DFT results

We ran GGA-PBEsol on cadmium telluride (CdTe) and found that its lattice constant a is 6.493 Å, its density is 5.824 g/cm³, its mean distance to the nearest neighbour is 2.812 Å, its shortest distance from Te to its first shell of neighbours is 2.812 Å and its longest distance from Te to its first shell of neighbours is 2.812 Å. In the lab, it shows a = 6.481 Å (zincblende, 300 K) and a density of 5.854 g/cm³ (zincblende). We ran GGA-PBEsol on a sheet of Ti₂Cl₃Br₃ (+2% biaxial strain in its plane) and found that its mean distance to the nearest neighbour is 2.443 Å, its height between the outermost atoms is 3.025 Å, its shortest distance from Ti to its first shell of neighbours is 2.372 Å and its longest distance from Ti to its first shell of neighbours is 2.591 Å. We ran r²SCAN on tungsten ruthenium iridium oxide (WRuIr₂O₈) [#65] (-1% biaxial strain in the (100) plane) and found that its density of states within about 0.4 eV of the Fermi level is 0.329 states/eV per atom, its energy relative to the unstrained cell is 4.736 meV/atom and its mean in-plane stress, positive in tension is -6.754 GPa. When nickel oxide (NiO) [#136] is calculated with MACE-MPA-0 (machine-learned potential), the volume is 12.8 Å³/atom. When NiO (Fm-3m) is measured, the volume is 9.08 Å³/atom (diffraction). When V₆O₇F₅ [#38] (Amm2 order with 62% unlike pairs) is calculated with GGA-PBEsol, the density of states within about 0.4 eV of the Fermi level is 0.516 states/eV per atom, the spin polarisation near the Fermi level is 94.40 % and the largest spin moment on one atom is 1.565 μB. We ran RPBE on indium gallium phosphide (InGa₂P₃) [#119] (+2.25% biaxial strain in the (110) plane) and found that its calculated band gap is 1.11 eV. When Ti₄HfCN₄ [#160] (-2.25% biaxial strain in the (0001) plane, other dimensions held) is calculated with LDA, the calculated band gap is 0.00 eV. We ran GGA-PBE on monoclinic AlNbO₄ [#12] and found that its shortest distance from Al to its first shell of neighbours is 1.869 Å and its longest distance from Al to its first shell of neighbours is 1.993 Å. We ran GGA-PBEsol on SiO2 [I41/amd] (remark: doubtful) and found that its energy relative to the C2/c structure is 92.82 meV/atom. We ran WC on potassium strontium iron arsenide (KSrFe₄As₄) [#12] and found that its density of states within about 0.2 eV of the Fermi level is 0.802 states/eV per atom. When TaSi₃C₄ [#156] (+1.6% uniaxial strain along [0001]) is calculated with GFN1-xTB (tight binding), the density of states within about 0.2 eV of the Fermi level is 0.461 states/eV per atom, the energy relative to the unstrained cell is 3.081 meV/atom and the uniaxial stress, positive in tension is 5.100 GPa. We ran GGA-PBEsol on Hf₂Ge₂SeS [#99] (remark: doubtful) and found that its density of states within about 0.2 eV of the Fermi level is 0.129 states/eV per atom. We ran AM05 on NaGa₄ intermetallic [#139] (+0.5% uniaxial strain along [001]) (remark: without LO-TO splitting) and found that its highest zone-center phonon frequency is 250 cm-1. We ran GGA-PBE on C15 Be₂Cu (at 9 GPa) and found that its density of states within about 0.2 eV of the Fermi level is 0.156 states/eV per atom. When Ga₄AsP₃ [#215] is calculated with SCAN, the calculated band gap is 1.53 eV. When GaP0.75As0.25 (alloy, F-43m) is measured, the band gap is 2.12 eV (300 K, indirect, single-crystal epitaxial film, optical measurement). When Mg₂AsI [#160] is calculated with GGA-PBE, the bulk modulus is 16 GPa. When titanium nitride (TiN) (+4.5% shear strain between [001] and [110]) is calculated with r²SCAN (remark: without LO-TO splitting), the highest zone-center phonon frequency is 531 cm-1. We ran GGA-PBE on indium gallium aluminum phosphide (InGa₂AlP₄) [#8] (remark: doubtful) and found that its mean electron effective mass is 0.12 m_e. When SnGe2SiO8 [C2/m] (+0.5% biaxial strain in the (001) plane) is calculated with MACE-MPA-0 (machine-learned potential), the energy relative to the unstrained cell is 0.588 meV/atom and the mean in-plane stress, positive in tension is 1.893 GPa. We ran GGA-PBEsol on hafnium molybdenum carbide (Hf₃MoC₄) [#221] and found that its volume is 11.6 Å³/atom. We ran GGA-PBE on wurtzite CuCl (remark: without LO-TO splitting) and found that its highest zone-center phonon frequency is 245 cm-1. Experiment gives CuCl (F-43m) a highest zone-centre phonon of 166 cm⁻¹ (4.2 K, inelastic neutron scattering). When a sheet of InB2N3 (+1.5% uniaxial strain in its plane, at right angles to a shortest lattice vector) is calculated with LAK, the ionization energy is 5.33 eV. We ran PET-OMat-S (machine-learned potential) on In₂CS [#160] (+1% biaxial strain in the (0001) plane) and found that its energy relative to the unstrained cell is 2.036 meV/atom and its mean in-plane stress, positive in tension is 1.484 GPa. When In₂GaP₂As [#44] is calculated with PET-OMAD-S+D3(BJ) (machine-learned potential), the lowest optical phonon at the zone centre (negative if imaginary) is 63.16 cm⁻¹.